First-principles data

PBE run on Ba3Ti2SnO9 [Cmmm] (remark: doubtful) finished: CBM effective mass = 1.53 mₑ
PBE run on ilmenite-type ZnSiO3 [R-3], +1.5% [1-100] uniaxial strain, lateral dimensions fixed finished: average nearest-neighbor distance = 1.838 Å, shortest bond length from Zn to its first coordination sphere = 1.992 Å, longest Zn–neighbour distance in the first coordination sphere = 2.005 Å
PBE run on MgCd2ZnO4 [P3m1] finished: single-crystal elastic constant C13 = 79.95 GPa, single-crystal elastic constant C33 = 181.0 GPa, single-crystal elastic constant C44 = 23.29 GPa
PBE+D3(BJ) run on PbZrN2 [P3m1] finished: calculated Eg^dir = 0.992 eV
PBEsol run on Mg2Co3Cu3C2 [P-4m2] finished: density of states within about 0.2 eV of the Fermi energy = 0.599 states/eV per atom
PBE run on MgTe [F-43m] finished: CBM effective mass = 0.17 mₑ
PET-OMat-S (machine-learned potential) run on RuNi2Al6 [P-3m1] (remark: without LO-TO splitting) finished: highest optical phonon frequency at Γ = 307 cm-1
PBE run on Mo3InSe3 [P63/m] finished: calculated electronic band gap = 0.00 eV [measured: band gap 0 eV (a metal, no gap)]
WC run on AuMn [Pm-3m] (remark: not the ground state) finished: net spin moment = 2.06 μB per atom
PBEsol run on Mn3Co3Ni2N2 [Pmmm] finished: formation energy = -0.14 eV atom⁻¹
PBE run on KLaIrO4 [I4mm] finished: average volume per atom = 14.1 Å^3/atom
PBEsol run on TiPtSi [Pnma], biaxially strained by +2% in the (010) plane, cell otherwise fixed finished: minimum optical phonon frequency ω_min at the Γ point (imaginary modes negative) = 71.73 cm-1
MACE-MPA-0 (machine-learned potential) run on Cs2AuSbI6 [P4/mmm] finished: G_Hill = 7.20 GPa, Hill Young's modulus EH = 18.71 GPa, single-crystal elastic constant C11 = 44.60 GPa, single-crystal elastic constant C12 = 11.68 GPa, single-crystal elastic constant C13 = 10.20 GPa, single-crystal elastic constant C33 = 12.89 GPa
PBE run on NaCl-type CsCl, pressure: 1 GPa (remark: without LO-TO splitting) finished: highest optical phonon frequency at Γ = 106 cm-1 [measured: CsCl (Pm-3m): highest zone-centre phonon 101 cm⁻¹ (film, far-infrared transmission)]
r²SCAN run on Sr2SnS4 [Ama2], +2% uniaxial strain along [100], other dimensions held finished: average nearest-neighbor distance = 2.556 Å, shortest bond length from S to its first coordination sphere = 2.397 Å, longest S–neighbour distance in the first coordination sphere = 2.427 Å
PBE0@PBE run on SnSi4C5 [I-4], pressure: 12 GPa finished: calculated Eg^dir = 3.655 eV
PBEsol run on RbKSn2O3 [R-3m], (0001)-plane biaxial strain: -1% (remark: without LO-TO splitting) finished: highest optical phonon frequency at Γ = 695 cm-1
PBEsol run on In2GaAlN4 [Pm] finished: a-axis lattice constant = 5.760 Å, b-axis length = 3.326 Å, c = 5.814 Å, crystal density = 6.038 g/cc, average nearest-neighbor distance = 1.963 Å, β angle of the conventional unit cell = 109.3 °
HSE06 run on Si3Ge3N8 [R3], +1.5% uniaxial strain along [0001] finished: calculated Eg^dir = 4.489 eV
WC run on InGa5As3P3 [P3m1] (remark: doubtful: the gap is so narrow that the bands may be inverted) finished: CBM effective mass = 0.08 mₑ
PET-OMat-S (machine-learned potential) run on NbMoSi [P-62m] finished: G_Hill = 112.1 GPa, Hill Young's modulus EH = 285.2 GPa, single-crystal elastic constant C11 = 361.3 GPa, single-crystal elastic constant C12 = 136.8 GPa, single-crystal elastic constant C13 = 146.1 GPa, single-crystal elastic constant C33 = 299.7 GPa
PBEsol run on SrPb3 [Pm-3m], (001)-plane biaxial strain: -3% (remark: doubtful) finished: density of states within about 0.2 eV of the Fermi energy = 0.406 states/eV per atom, average Fermi velocity = 5.206 10⁵ m/s, strain energy = 11.33 meV per atom
r2SCAN+D3(BJ) run on Mo2SSe3 [P3m1], (0001)-plane biaxial strain: +1% finished: out-of-plane strain normal to (0001) = -0.398 %
revPBE+D3(BJ) run on ZnGeN2 [P3m1], +2.4% biaxial strain in the (10-10) plane finished: average in-plane stress (tensile positive) = 6.765 GPa